β-LaSc$_3$(BO$_3$)$_4$ by HSE06 => atomic volume 11.1 A^3/atom [experiment: LaSc3(BO3)4 (Cc): volume = 11.10 Å³/atom (diffraction)]
Zr$_2$SnN (P6$_3$/mmc) by PBEsol => atomic volume 16.9 A^3/atom
Te2SeO7 (Pmn21) by r²SCAN => atomic volume 15.7 A^3/atom
Ba3WO6 (Fm-3m) by HSE06 => atomic volume 17.2 A^3/atom
beta-Cu$_2$V$_2$O$_7$ (C2/c) by r2SCAN+U => atomic volume 13.3 A^3/atom [experiment: volume = 13.30 Å³/atom (diffraction)]
α-Ta$_2$C (P$\bar{3}$m1) by r2SCAN+D4 => atomic volume 13.8 A^3/atom [experiment: volume = 13.77 Å³/atom (293 K, diffraction)]
MgZnSeS (P3m1) by HSE06 => atomic volume 23.0 A^3/atom
Ni$_2$(TeO$_3$)Cl$_2$ (P2$_1$/m) by r2SCAN+U+rVV10 => atomic volume 16.1 A^3/atom